Simulation summary

With r2SCAN+rVV10, we obtain for CdI2-type cobalt iodide a volume of 31 A^3/atom.

With r2SCAN+U, we obtain for Na11Ni5O16 (space group Cm) a volume of 10 A^3/atom.

Calculations on ScNi₂Zn₂Ge (space group P6/mmm, hexagonal) with GGA-PBE yield a volume of 15 A^3/atom.

With r2SCAN+rVV10, we obtain for YCCl (space group C2/m, monoclinic) a volume of 20 A^3/atom.

With r2SCAN meta-GGA, we obtain for CuCr2Te2SeCl (space group Ima2) a volume of 24 A^3/atom.

With r2SCAN+rVV10, we obtain for Fe(OH)Br (space group C2/m) a volume of 14 A^3/atom.

With r2SCAN meta-GGA, we obtain for silver difluoride (space group C2/m, monoclinic) (NM calculation) a volume of 15 A^3/atom. Measurements on AgF2 (Pbca) find a volume of 13.80 Å³/atom (diffraction).

Calculations on thallium monosulfide (space group R3̄m, rhombohedral) with r2SCAN+rVV10 yield a volume of 25 A^3/atom. As measured, TlS (I4/mcm) has a volume of 25.76 Å³/atom (diffraction).

With r2SCAN+rVV10, we obtain for CdAl₃P₃Se (space group P3m1, trigonal) a volume of 22 A^3/atom.

Calculations on Sr₃MnAsF₅ (space group R3m, rhombohedral) with r2SCAN meta-GGA yield a volume of 18 A^3/atom.

Calculations on tin monoselenide (space group Cmcm, orthorhombic) with GGA-PBE yield a volume of 28 A^3/atom. Experimentally, SnSe (Fm-3m) has a volume of 27.27 Å³/atom (diffraction).

With r2SCAN+U, we obtain for LuFe₂O₄ (space group Cm, monoclinic) a volume of 12 A^3/atom. Measurements on LuFe2O4 (R-3m) find a volume of 12.34 Å³/atom (diffraction).

With r2SCAN+rVV10, we obtain for Ca(OH)₂·H₂O (space group Pmc2₁, orthorhombic) a volume of 8 A^3/atom.

Calculations on Ba₂NiCl₆ (space group Fm3̄m, cubic) with GGA-PBE yield a volume of 25 A^3/atom.

Calculations on YB₂C (space group Pbam, orthorhombic) with r2SCAN+rVV10 yield a volume of 11 A^3/atom.

Calculations on LiH2PO4·H2O (space group C2) with r2SCAN+D4 yield a volume of 10 A^3/atom.

Calculations on Ti₆Pd₅As₆ (space group Amm2, orthorhombic) with r2SCAN meta-GGA yield a volume of 16 A^3/atom.

Calculations on K₂Li₃AuO₄ (space group C2/m, monoclinic) with r2SCAN meta-GGA yield a volume of 13 A^3/atom.

Calculations on Ca₃CrN₄ (space group Pmn2₁, orthorhombic) with GGA-PBE yield a volume of 16 A^3/atom.

With r2SCAN meta-GGA, we obtain for IrSb2 (space group P21/c) a volume of 22 A^3/atom.

With r2SCAN meta-GGA, we obtain for SrPd₂Ga₂ (space group I4/mmm, tetragonal) a volume of 20 A^3/atom.

Calculations on Ba₂SbBr (space group Fm3̄m, cubic) with HSEsol yield a volume of 35 A^3/atom.

Calculations on RbEuAs2O7 (space group P1) with r2SCAN meta-GGA yield a volume of 18 A^3/atom.

Calculations on Cs₃SnF₅ (space group Pc, monoclinic) with r2SCAN+rVV10 yield a volume of 24 A^3/atom.

Calculations on TiTaFe₃Al (space group P6₃mc, hexagonal) with r2SCAN meta-GGA yield a volume of 14 A^3/atom.

With rVV10, we obtain for YPI (space group P2₁/c, monoclinic) a volume of 31 A^3/atom.

With r2SCAN+rVV10, we obtain for CrBr2 (space group C2/m) a volume of 26 A^3/atom.

With r2SCAN meta-GGA, we obtain for LuZrN₂ (space group R3̄m, rhombohedral) a volume of 13 A^3/atom.

With r2SCAN meta-GGA, we obtain for neptunium disilicide (space group I4₁/amd, tetragonal) a volume of 19 A^3/atom.

With r2SCAN meta-GGA, we obtain for La₂LuNiO₆ (space group P2₁/c, monoclinic) a volume of 13 A^3/atom.

Calculations on MnAs₂ (space group I4/mcm, tetragonal) with r2SCAN meta-GGA yield a volume of 17 A^3/atom.

With r2SCAN+U, we obtain for Mn₂Cr₅O₁₂ (space group P1̄, triclinic) a volume of 10 A^3/atom.